{"compound": "ScY₂Mg", "space_group": "P4mm, No. 99", "method": "GGA-PBEsol", "average DOS within approximately ±0.4 eV of the Fermi level [states/eV per atom]": 1.382}
{"compound": "AgYSe₂(112̄0) slab", "space_group": "P3̄m1, No. 164", "system": "t_film = 8.0 Å", "method": "DFT-LDA", "ionization potential [eV]": 5.6}
{"compound": "Hf3Zn3N", "space_group": "Fd-3m", "method": "r2SCAN+D3(BJ)", "remark": "doubtful: it includes the strain energy of another functional's geometry", "formation energy per atom [eV/atom]": -0.8}
{"compound": "SnNiPd", "system": "slab cut parallel to the (010) plane, ~9 Å thick, indexed on the ordered crystal's axes, outermost Pd replaced by Cu", "method": "HSE", "work function φ [eV]": 4.4}
{"compound": "Li₂SO₄", "space_group": "Cmcm, No. 63", "system": "neutral O vacancy defect (3-fold site), 42 atoms/cell", "method": "r2SCANh", "calculated largest spacing between adjacent energy levels near the Fermi level [eV]": 7.302, "calculated electronic gap between occupied and empty levels [eV]": 7.302}
{"compound": "Ge₇Si₃C₄", "space_group": "Cm, No. 8", "system": "neutral native Ge interstitial, 42-atom supercell, elemental reference states", "method": "GGA-PBEsol", "formation energy E_f [eV]": 1.0}
{"compound": "Ga₄W", "space_group": "Im3̄m, No. 229", "system": "neutral W vacancy defect, 40 atoms/cell", "method": "HSE", "calculated electronic gap between occupied and empty levels [eV]": 0.000}
{"compound": "SnInScF₆", "space_group": "P3, No. 143", "method": "vdW-DF-C09", "electron effective mass m* [m_e]": 0.79}
{"compound": "K2MnCl4Br2", "space_group": "I4/mmm", "system": "(101) surface, 17.0 Å film", "method": "r²SCAN", "conduction band minimum below the vacuum level [eV]": 5.8}
{"compound": "AlAgSeS", "space_group": "I2₁2₁2₁, No. 24", "method": "WC", "electron effective mass m* [m_e]": 0.18}
{"compound": "NiBa₃Ge₂O₈", "space_group": "P3̄m1, No. 164", "method": "GGA-PBEsol", "lattice parameter a [Å]": 5.654, "length of lattice vector c [Å]": 7.331}
{"compound": "MgCrF6", "space_group": "P312", "expt.": "MgCrF6 (R-3): volume 12.29 Å³/atom (diffraction)", "method": "r²SCAN", "cell volume per atom [Å3/atom]": 11}
{"compound": "InLa₂MgN", "space_group": "P4/mmm, No. 123", "system": "neutral native In interstitial, 30-atom supercell, elemental reference states", "method": "PET-OMAD-S (machine-learned potential)", "formation energy E_f [eV]": 2.0}
{"compound": "Al₃CuNiCo", "space_group": "P4mm, No. 99", "method": "r2SCAN+rVV10", "average DOS within approximately ±0.4 eV of the Fermi level [states/eV per atom]": 0.297, "spin polarisation near the Fermi level [%]": 9.62, "maximum spin magnetic moment on a single atom [μB]": 0.678}
{"compound": "AuPdV", "space_group": "I4mm, No. 107", "method": "DFT-LDA", "average DOS within approximately ±0.2 eV of the Fermi level [states/eV per atom]": 1.005, "average electron speed at the Fermi level [10⁵ m/s]": 3.352}
{"compound": "CoInSb", "space_group": "F4̄3m, No. 216", "system": "neutral native In interstitial, 24 atoms/cell", "method": "MS0", "average DOS within approximately ±0.4 eV of the Fermi level [states/eV per atom]": 0.433}
{"compound": "Fe₂Ba₃O₅Br₂", "space_group": "I2₁3, No. 199", "system": "F substituting for O (4-fold site), 1 out of 10", "method": "GGA-PBEsol", "remark": "not the ground state", "total spin moment ms of the cell [μB]": 19, "maximum spin magnetic moment on a single atom [μB]": 3.524}
{"compound": "V6WO12", "space_group": "R-3", "method": "r2SCAN+rVV10", "remark": "doubtful: it includes the strain energy of another functional's geometry", "formation energy per atom [eV/atom]": -2.6}
{"compound": "Mg₄Ca₄SiGe₃", "space_group": "I4mm, No. 107", "method": "r²SCAN", "remark": "doubtful", "directionally averaged hole effective mass (harmonic mean) [m_e]": 0.211}
{"compound": "GaIn₃Se₃S", "space_group": "Pm, No. 6", "system": "isolated sheet, 2-layer-thick film", "method": "rVV10", "cleavage energy [J m-2]": 0.3}
{"compound": "Sc4InAlN6", "space_group": "P2/m", "system": "Ga substituting for Al, 1 in 4", "method": "r²SCAN", "lattice parameter a [Å]": 5.499, "cell parameter along the b axis [Å]": 3.173, "length of lattice vector c [Å]": 7.663, "average bond length at the dopant site (6 nearest neighbors) [Å]": 2.205, "volume change per atom [%]": 0.398}
{"compound": "8H-ZnS", "space_group": "P63mc", "system": "Ir substituting for Zn (site 4 of 4), 1 in 24", "method": "r2SCAN+D3(BJ)", "total spin moment ms of the cell [μB]": 3, "maximum spin magnetic moment on a single atom [μB]": 1.523}
{"compound": "delafossite InAgO₂", "space_group": "R3̄m, No. 166", "system": "Hf substituting for In, 1 out of 7", "method": "GGA-PBEsol", "substitution energy E_sub [eV]": -4.6}
{"compound": "W₂SSeTe₂", "space_group": "P3m1, No. 156", "system": "neutral S-on-Se antisite defect, 24-atom supercell, elemental reference states", "method": "rev-vdW-DF2", "formation energy E_f [eV]": -0.5}